Benchmark for Ba6Ni5O15 (R32)

Lattice constant c. Calculations give 12.74 Å with DFT (r2SCAN). Measurements give 12.867 Å.

Lattice constant a. Calculations give 9.93 Å with DFT (r2SCAN). Measurements give 9.889 Å (single crystal, single-crystal X-ray diffraction).